First-principles data

## CrB-type ScSi
SevenNet-0 (machine-learned potential) results
atomic volume: 18.1 Å³ per atom

## ScNbO₄ in #31
PBE results
atomic volume: 11.8 Å³ per atom

## CaCoNiBi₂ in #119
PBEsol results
atomic volume: 21.9 Å³ per atom

## NbHf3O8 in P2/m, +1% uniaxial strain along [010]
MACE-MPA-0 (machine-learned potential) results
atomic volume: 12.7 Å³ per atom

## EuGaBi₄ in #62
PBE+U results
atomic volume: 33.5 Å³ per atom

## cubic BP, -4.5% uniaxial strain along [111]
LDA results
atomic volume: 10.9 Å³ per atom
measured: unstrained BP (F-43m): volume = 11.68 Å³/atom (diffraction)

## In₄Al₂P₃As₃ in #25, -3% biaxial strain in the (001) plane
PBE results
atomic volume: 25.2 Å³ per atom

## vacancy-ordered double perovskite Cs₂TeI₆
PBEsol results
atomic volume: 43.5 Å³ per atom

## MnZn₃ in #194, +1% uniaxial strain along [1-100]
PBEsol results
atomic volume: 13.3 Å³ per atom
measured: unstrained MnZn3 (Pm-3m): volume = 14.38 Å³/atom (diffraction)

## MgZnAsCl in #156, at 1.5 GPa
PET-MAD-S 1.6 (machine-learned potential) results
atomic volume: 23.0 Å³ per atom

## ordered Ga₀.₂₅Al₀.₇₅P in #8
GFN1-xTB (tight binding) results
atomic volume: 21.7 Å³ per atom

## SiC in P3m1
LDA results
atomic volume: 10.5 Å³ per atom
measured: SiC (R3m): volume = 10.33 Å³/atom (diffraction)

## LuNi₂Si₂ in #139, -3% biaxial strain in the (001) plane
r²SCAN results
atomic volume: 13.8 Å³ per atom

## KMgF₃ fluoroperovskite, -0.5% biaxial strain in the (110) plane
PBE results
atomic volume: 13.2 Å³ per atom
measured: unstrained KMgF3 (Pm-3m): volume = 12.67 Å³/atom (diffraction)

## Pb₂AlNbO₆ in #123, +1% biaxial strain in the (100) plane
PET-OMAD-S (machine-learned potential) results
atomic volume: 12.3 Å³ per atom

## CsRbGe₂Cl₆ in #6
SevenNet-0 (machine-learned potential) results
atomic volume: 35.7 Å³ per atom